Calculated properties

σ-Ni2P2O7 [#14] (+2% biaxial strain in the (001) plane) was studied in PBE (remark: not the ground state), where its highest spin moment of any atom equals 1.661 Bohr magnetons. Within PBEsol, orthorhombic BaPbHfZrO6 [#47] (+2% uniaxial strain along [010]) is found to have a calculated lowest direct band-gap energy E_dir of 3.581 eV. tetragonal NbVO4 [#109] (-4.5% uniaxial strain along [001], other dimensions held) was studied in PET-OMat-S (machine-learned potential), where its energy difference ΔE with respect to the unstrained lattice equals 26.75 meV/atom and its uniaxial tensile stress (negative in compression) equals -16.32 GPa. Within PBEsol, monoclinic MnVAs2Br2 [#6] (+3% shear strain between [010] and [001]) is found to have a highest spin moment of any atom of 2.956 Bohr magnetons, an energy difference ΔE with respect to the unstrained lattice of 1.753 meV/atom and a shear stress σ_s of 0.927 GPa. orthorhombic PtPdSi2 [#31] was studied in WC, where its density of electronic states g(E) within roughly 0.2 eV on either side of the Fermi level equals 0.266 states/eV per atom. A two-dimensional structure of BSb (+2.4% biaxial strain in its plane) was studied in revPBE, where its calculated E_g equals 0.45 eV. Within PBEsol, rhombohedral Na2BiNbO6 [#146] (remark: doubtful) is found to have a hole effective mass m_h* harmonically averaged over directions of 3.605 m_0. Within PBE, Co3Ni2Si10 [R-3m] (-0.8% biaxial strain in the (11-20) plane) is found to have an atomic volume of 12.8 Å³/atom. Within mBJ, orthorhombic TiSnSi2O8 [#71] is found to have a hole effective mass m_h* harmonically averaged over directions of 1.880 m_0. Cd4ZnHgTe6 [Pm] was studied in r2SCAN, where its hole effective mass m_h* harmonically averaged over directions equals 0.173 m_0. Within PET-OMat-S (machine-learned potential), tetragonal Pt3Zn2Al [#123] is found to have a heat of formation of -0.73 eV atom⁻¹. ZrSe2 [P21/c] was studied in r2SCAN+D3(BJ), where its bulk modulus B equals 60 GPa. tetragonal GeSb2Se2Te2 [#119] was studied in PBE, where its heat of formation equals -0.06 eV atom⁻¹. monoclinic Zn2As2O7 [#12] (at 3 GPa) was studied in GLLB-SC, where its electron effective mass equals 0.32 m_0. Within PET-MAD-S 1.6 (machine-learned potential), In2S2Se [Cc] is found to have a bulk modulus B of 75 GPa. As measured, unstrained Ta2O5 (Amm2) has a band gap of 4.0 eV (powder, diffuse reflectance). Ta2O5 [Cmmm] (+1% uniaxial strain along [010]) was studied in PBE0+D3(BJ), where its calculated lowest direct band-gap energy E_dir equals 4.957 eV. Within CHGNet 0.3.0 (machine-learned potential), trigonal Cd3SeTe2 [#164] (at 1 GPa) is found to have an atomic volume of 26.8 Å³/atom. Within revTPSS, YSiGeNbO8 [I-4m2] is found to have a hole effective mass m_h* harmonically averaged over directions of 3.063 m_0. rhombohedral ScAsSe2Te [#160] was studied in r2SCAN+rVV10, where its lowest q = 0 optical phonon frequency ν_opt (minus sign if imaginary) equals 44.46 cm^-1. Within PET-MAD-S 1.6+D3(BJ) (machine-learned potential), tetragonal Cs2CdF2Cl2 [#123] is found to have a G_H of 6.80 GPa, a Young's modulus (Voigt–Reuss–Hill average) of 18.68 GPa, a C11 of 50.25 GPa, a C12 of 30.43 GPa, a C13 of 7.60 GPa and a C33 of 38.84 GPa. Within rSCAN, tetragonal TaW2 [#139] (remark: doubtful: it includes the strain energy of another functional's geometry) is found to have a heat of formation of -0.12 eV atom⁻¹. cubic PbTiO3 [#221] was studied in PBE, where its hole effective mass m_h* harmonically averaged over directions equals 0.447 m_0. tetragonal K2Na2OI2 [#139] (+1.2% biaxial strain in the (001) plane) was studied in HSE06@PBE, where its calculated E_g equals 2.98 eV. In experiments on unstrained Y2O3 (Ia-3), the highest zone-centre phonon is 592 cm⁻¹ (powder, Raman). A-type Y2O3 [#164] (+1.5% shear strain between [11-20] and [0001]) was studied in PBEsol (remark: without LO-TO splitting), where its maximum zone-center phonon frequency (no LO-TO splitting) equals 508 cm^-1.